## defect chalcopyrite ZnGa2Te4
r2SCANh, of the electrons alone, at long wavelengths results
n_max − n_min: 0.031
optical refractive index: 2.883

## δ-GaSe
r2SCAN, of the electrons alone, at long wavelengths results
n_max − n_min: 0.352
optical refractive index: 2.600
lab value: GaSe (phase not stated): size of the birefringence = 0.376 (at 10600 nm), refractive index = 2.6 (mid-infrared)

## orthorhombic FeGaO3 (Pna21)
HSE06, on the structure from r2SCAN+U, of the electrons alone, at long wavelengths results
n_max − n_min: 0.070
optical refractive index: 2.147

## FeTiO3 (P-1, no. 2)
HSE06, on the structure from r2SCAN+U, of the electrons alone, at long wavelengths results
n_max − n_min: 0.171
optical refractive index: 2.296
lab value: FeTiO3 (ilmenite, R-3): refractive index = 2.7 (at 589 nm, in the basal plane)

## ordered Cd0.2Zn0.8Se (I-4m2, no. 119)
HSEsol, of the electrons alone, at long wavelengths results
n_max − n_min: 0.008
optical refractive index: 2.489

## Nd2MgO4 (Pnma)
r2SCAN, of the electrons alone, at long wavelengths results
n_max − n_min: 0.117
optical refractive index: 2.038

## orthorhombic LuGaO3
r2SCANh, of the electrons alone, at long wavelengths results
n_max − n_min: 0.031
optical refractive index: 2.008

## ordered PbZr0.25Ti0.75O3 (I4mm, no. 107)
r2SCANh, of the electrons alone, at long wavelengths results
n_max − n_min: 0.051
optical refractive index: 2.362

## CaAl2O4 (Fd-3m, no. 227)
r2SCAN, of the electrons alone, at long wavelengths results
n_max − n_min: 0.000
optical refractive index: 1.773
lab value: CaAl2O4 (P21/c): size of the birefringence = 0.02 (single crystal, at 589 nm), refractive index = 1.643 (at 589 nm)

## WO3 (P4/nmm, no. 129)
r2SCANh, of the electrons alone, at long wavelengths results
n_max − n_min: 0.442
optical refractive index: 2.310
lab value: WO3 (P21/c): size of the birefringence = 0.42 (single crystal, 298 K, maximum birefringence, modified Chaulnes method), refractive index = 2.3

## Mg3MoN4 (Pmn21, no. 31)
r2SCANh, of the electrons alone, at long wavelengths results
n_max − n_min: 0.076
optical refractive index: 2.169

## Na2HgSiO4 (I-42m, no. 121)
r2SCAN, of the electrons alone, at long wavelengths results
n_max − n_min: 0.294
optical refractive index: 1.838

## Ca3Ga3SbSi2O14 (P321, no. 150)
r2SCANh, of the electrons alone, at long wavelengths results
n_max − n_min: 0.026
optical refractive index: 1.742

## Sr2GaTaO6 (I4/m)
r2SCANh, of the electrons alone, at long wavelengths results
n_max − n_min: 0.007
optical refractive index: 2.001

## olivine-type Cd2GeO4
r2SCAN, of the electrons alone, at long wavelengths results
n_max − n_min: 0.071
optical refractive index: 1.959

## ordered Mg0.6Hg0.4Se (I-4m2, no. 119)
r2SCAN, of the electrons alone, at long wavelengths results
n_max − n_min: 0.171
optical refractive index: 2.512

## wolframite-type MgWO4
r2SCANh, of the electrons alone, at long wavelengths results
n_max − n_min: 0.194
optical refractive index: 1.987
lab value: refractive index = 2.0478 (at 633 nm, middle principal value, prism coupler)

## zircon-type ScVO4
r2SCAN, of the electrons alone, at long wavelengths results
n_max − n_min: 0.187
optical refractive index: 2.160

## double perovskite Sr2YOsO6
HSE06, on the structure from r2SCAN, of the electrons alone, at long wavelengths results
n_max − n_min: 0.021
optical refractive index: 2.112

## KNa2GaO3 (Pnma, no. 62)
r2SCANh, of the electrons alone, at long wavelengths results
n_max − n_min: 0.018
optical refractive index: 1.645

## CuCdGaS3 (C2221, no. 20)
HSE06, of the electrons alone, at long wavelengths results
n_max − n_min: 0.010
optical refractive index: 2.426

## AgZnGaS3 (Cm, no. 8)
HSE06, of the electrons alone, at long wavelengths results
n_max − n_min: 0.039
optical refractive index: 2.362

## AlS (R3m, no. 160)
r2SCAN, of the electrons alone, at long wavelengths results
n_max − n_min: 0.384
optical refractive index: 2.254

## B-Nb2O5 (C2/c, no. 15)
r2SCANh, of the electrons alone, at long wavelengths results
n_max − n_min: 0.262
optical refractive index: 2.299
lab value: refractive index = 2.64 (B, at 632.8 nm)